r2SCAN meta-GGA predicts that Zr3GeN2 in P63/mmc has a mean atomic volume of 14.5 Å³/atom.
r2SCAN meta-GGA gives Pb5MgTi2Nb2O15 in #8 a mean atomic volume of 13.2 Å³/atom.
DFT (PBEsol) gives MgV47N24 in #8 a mean atomic volume of 10.2 Å³/atom.
HSE06 hybrid DFT gives AgZnInSe3 in #8 a mean atomic volume of 26.5 Å³/atom.
r2SCANh gives Ba16FeSc7Mo8O48 in I4/mmm a mean atomic volume of 13.6 Å³/atom.
r2SCAN meta-GGA predicts that Fe5GeB2 in #140 has a mean atomic volume of 10.3 Å³/atom.
r2SCAN meta-GGA predicts that Ag2InAlTe4 in #82 has a mean atomic volume of 32.4 Å³/atom.
r2SCAN meta-GGA gives RbAg3S2 in #12 a mean atomic volume of 23.2 Å³/atom. When RbAg3S2 (C2/m) is measured, the volume is 23.08 Å³/atom (diffraction).
r2SCAN meta-GGA gives Ca3CePt4 in #139 a mean atomic volume of 21.5 Å³/atom.
r2SCAN meta-GGA predicts that CaNiSi in #62 has a mean atomic volume of 16.9 Å³/atom.
r2SCAN meta-GGA predicts that SrIr2Ga3 in #63 has a mean atomic volume of 18.8 Å³/atom.
r2SCAN meta-GGA gives rock-salt YBi in Fm-3m a mean atomic volume of 31.6 Å³/atom.
r2SCAN meta-GGA gives Hf2Bi in C2/m a mean atomic volume of 23.5 Å³/atom.
r2SCAN meta-GGA gives La2HfN3 in #71 a mean atomic volume of 16.9 Å³/atom.
r2SCANh gives Zn8O2(BO3)3(OH)3 in #155 a mean atomic volume of 11.9 Å³/atom.
r2SCAN+rVV10 predicts that SrCuZnAs2 in #156 (no spin) has a mean atomic volume of 21.1 Å³/atom.
r2SCAN meta-GGA gives Ta3Al in #223 (no spin) a mean atomic volume of 17.4 Å³/atom.
r2SCAN meta-GGA gives ordered Hg0.5Cd0.5Te in #12 a mean atomic volume of 31.7 Å³/atom.
r2SCAN+U gives NiFeSiO4 in #62 a mean atomic volume of 10.6 Å³/atom.
optB86b-vdW gives LiHgAsO4 in #82 a mean atomic volume of 14.8 Å³/atom.
r2SCAN+rVV10 predicts that Bi4As2S3 in #164 has a mean atomic volume of 27.1 Å³/atom.
r2SCAN meta-GGA predicts that BaGa2O4 (barium gallate) in #59 (no spin) has a mean atomic volume of 13.6 Å³/atom.
r2SCAN meta-GGA predicts that c-sodium tetraselenophosphate has a mean atomic volume of 24.3 Å³/atom.
r2SCAN+rVV10 predicts that Zr10Al3Sb3 in P-62m has a mean atomic volume of 21.5 Å³/atom.
r2SCAN meta-GGA predicts that TiPtGa in P63/mmc has a mean atomic volume of 15.3 Å³/atom.
r2SCAN meta-GGA gives TiNbB2 in #38 a mean atomic volume of 11.0 Å³/atom.
HSE06 hybrid DFT gives BaFe2O4 in Cmc21 a mean atomic volume of 15.6 Å³/atom. Experimentally, it has a volume of 15.40 Å³/atom (diffraction).
r2SCANh predicts that Sr16Ge15MoO48 in #225 has a mean atomic volume of 11.0 Å³/atom.
r2SCAN+U gives zircon-type neodymium chromate(V) a mean atomic volume of 14.3 Å³/atom. Measurements on NdCrO4 (I41/amd) find a volume of 14.26 Å³/atom (diffraction).
r2SCAN meta-GGA predicts that Pt5GaP in #123 has a mean atomic volume of 15.1 Å³/atom.
r2SCAN meta-GGA predicts that UCo2Ge2 in #139 has a mean atomic volume of 16.0 Å³/atom. Experiment gives it a volume of 15.81 Å³/atom (diffraction).
r2SCAN meta-GGA gives W23Rh48Ir in #6 a mean atomic volume of 14.3 Å³/atom.